We ran HSEsol on trigonal Mg2HgZn3Se6 (space group P3m1) and found that its computed direct gap Eg,dir is 1.387 eV and its directionally averaged hole effective mass (harmonic mean) is 0.376 m₀.
When rhombohedral Ir4As4Se3S (space group R3) is calculated with M06, the computed direct gap Eg,dir is 3.599 eV.
We ran HSE06 hybrid DFT on hexagonal ordered Si0.5Ge0.5 (space group P-6m2) and found that its computed direct gap Eg,dir is 1.165 eV.
When Hg2Te2Se3S (space group Cm) (+1.5% biaxial strain in the (001) plane) is calculated with CAM-B3LYP+SOC, the computed direct gap Eg,dir is 3.637 eV.
When monoclinic Sr2ThLi2S5 (space group C2/m) is calculated with HSE06 hybrid DFT, the computed direct gap Eg,dir is 2.753 eV.
When monoclinic AlInGa2N2As2 (space group Pm) (under biaxial strain of +1.5% in the (001) plane) is calculated with HSE06 hybrid DFT, the computed direct gap Eg,dir is 0.588 eV, the E_strained − E_unstrained is 5.080 meV atom⁻¹ and the mean in-plane stress (negative in compression) is 3.109 GPa.
We ran GW (G0W0 from r2SCAN) on HP-Bi2O3 (space group P31c) (under biaxial strain of +0.8% in the (0001) plane) and found that its computed direct gap Eg,dir is 2.465 eV. Experiment gives unstrained Bi2O3 (β, tetragonal, P-421c) a band gap of 2.58 eV.
When orthorhombic Cd2HgZnSe4 (space group Amm2) is calculated with HSE06 hybrid DFT, the computed direct gap Eg,dir is 1.091 eV and the directionally averaged hole effective mass (harmonic mean) is 0.234 m₀.
We ran sX-LDA on Li2CaTiO4 (space group I-42m) and found that its computed direct gap Eg,dir is 6.525 eV and its directionally averaged hole effective mass (harmonic mean) is 2.724 m₀.
When tetragonal SrS3 (space group P-421m) is calculated with evGW0@r2SCAN, the computed direct gap Eg,dir is 3.273 eV.
We ran WC on AlSb (space group F-43m) (+2.4% biaxial strain in the (110) plane, other dimensions held) and found that its computed direct gap Eg,dir is 0.889 eV. In experiments on unstrained AlSb (zincblende, F-43m), the smallest direct gap is 2.2 eV (300 K).
We ran mBEEF on monoclinic Li2Ga2Se3Te (space group C2) (under biaxial strain of +2% in the (010) plane) and found that its computed direct gap Eg,dir is 2.529 eV.
We ran HSEsol on trigonal MgCdHg4Te6 (space group P3m1) and found that its computed direct gap Eg,dir is 0.315 eV.
When CdHg2ZnTe4 (space group P-4m2) is calculated with GW (G0W0 from HSE06), the computed direct gap Eg,dir is 0.909 eV.
We ran DD-RSH-CAM on Rb2AuI (space group R-3m) and found that its computed direct gap Eg,dir is 4.429 eV.
When monoclinic BaZrAs2O8 (space group C2/m) is calculated with AM05, the computed direct gap Eg,dir is 3.960 eV.
When monoclinic CdZn2Te3 (space group Cc) is calculated with DD-RSH-CAM, the computed direct gap Eg,dir is 2.266 eV.
When cubic CaSnF6 (space group Fm-3m) (at p = 4 GPa) is calculated with SG4, the computed direct gap Eg,dir is 5.959 eV.
When trigonal Cd2Hg2SSe3 (space group P3m1) is calculated with M05-2X, the computed direct gap Eg,dir is 2.961 eV.
When orthorhombic Ba2Bi2O7 (space group Imma) is calculated with r2SCAN meta-GGA, the computed direct gap Eg,dir is 0.902 eV.
When delafossite AgAlO2 (space group R-3m) (+3% shear strain between [0001] and [11-20]) is calculated with r2SCAN+D4, the computed direct gap Eg,dir is 3.370 eV.
When tetragonal InAl3P2Sb2 (space group P-4m2) (keeping the InGa3P2Sb2 lattice) is calculated with evGW0@PBEsol, the computed direct gap Eg,dir is 1.762 eV.
When tetragonal SrC2 (space group I4/mmm) (+1% biaxial strain in the (100) plane) is calculated with DFT (PBEsol), the computed direct gap Eg,dir is 2.273 eV.
We ran DFT-LDA on bixbyite In2O3 (space group Ia-3) (+3% biaxial strain in the (111) plane, other dimensions held) and found that its computed direct gap Eg,dir is 0.647 eV. Measurements on unstrained In2O3 (cubic bixbyite, Ia-3) find a band gap of 2.9 eV.
We ran DFT-LDA on MgAu2F8 (space group C2/m) (-4.5% biaxial strain in the (001) plane, other dimensions held) and found that its computed direct gap Eg,dir is 1.626 eV.
When monoclinic Ba2Nb2O7 (space group C2/m) ([010] axis strained uniaxially by +3%) is calculated with DD-RSH-CAM, the computed direct gap Eg,dir is 7.703 eV.
When monoclinic GeSiS2Se2 (space group C2) is calculated with HSE06 hybrid DFT, the computed direct gap Eg,dir is 2.915 eV.
When monoclinic Rb2ThAu2Se4 (space group C2/m) (keeping the Rb2ThAu2Te4 lattice) is calculated with mTASK, the computed direct gap Eg,dir is 2.113 eV.
When rhombohedral Cd6S3Se2Te (space group R3m) is calculated with HSE06 hybrid DFT, the computed direct gap Eg,dir is 0.772 eV.
When orthorhombic ordered In0.5Ga0.5P (space group Cmmm) (at p = 3 GPa) is calculated with HSE06 hybrid DFT, the computed direct gap Eg,dir is 1.902 eV. Measurements on In0.5Ga0.5P (alloy, F-43m) at ambient pressure find a band gap of 1.9 eV (298 K, direct, random alloy (disordered Ga/In)).
When BiSbOS2 (space group P4/nmm) is calculated with r2SCAN+D3(BJ), the computed direct gap Eg,dir is 0.406 eV.
When orthorhombic BaPb3Se4 (space group Cmmm) is calculated with HSE06 hybrid DFT, the computed direct gap Eg,dir is 1.309 eV.